DFT results

ordered BeIn0.75Al0.25BS4 (P-4)
functional: r2SCAN meta-GGA
modulus of rigidity: 45 GPa
elastic modulus (E): 111 GPa

KBa5Hf4OsTcO18 (P2/m)
functional: r2SCAN meta-GGA
ΔEf: -3.09 eV atom⁻¹

Ni2InAlO5 (P-1)
functional: r2SCAN+U
remark: the magnetic order is undecided
magnetic moment per atom: 0.22 μB/atom

Cr3Mn2(101) surface (P-421m)
functional: r2SCAN+rVV10
γ_surf: 2.17 J m-2

Nb2BN (Cmcm)
functional: r2SCAN meta-GGA
ΔEf: -1.06 eV atom⁻¹

PrZn3(001) surface (Pnma)
functional: r2SCAN meta-GGA
γ_surf: 1.05 J m-2

LiAlGe2As4 (I-4)
functional: HSE06 hybrid DFT
calculated lowest direct bandgap: 1.49 eV

W4Si3 (P4/nmm)
functional: r2SCAN meta-GGA
ΔEf: -0.08 eV atom⁻¹

Li2Cu4AuAsCl(001) surface (P4/nmm)
functional: r2SCAN meta-GGA
γ_surf: 0.21 J m-2

NiCoMoS4 (I-42d)
functional: r2SCAN+rVV10
remark: the magnetic order is undecided
magnetic moment per atom: 0.06 μB/atom

fcc Ga, spin-unpolarized
functional: r2SCAN meta-GGA
cell volume per atom: 17.8 Å^3/atom
measured: Ga (Cmcm): volume 18.68 Å³/atom (257 K, diffraction)

LuNiGa2S5 (P3m1)
functional: rev-vdW-DF2
crystallographic density Dx: 4.80 g/cm3
decomposition energy (negative if stable): 51 meV atom⁻¹
Fermi-level density of states: 0.21 per eV per atom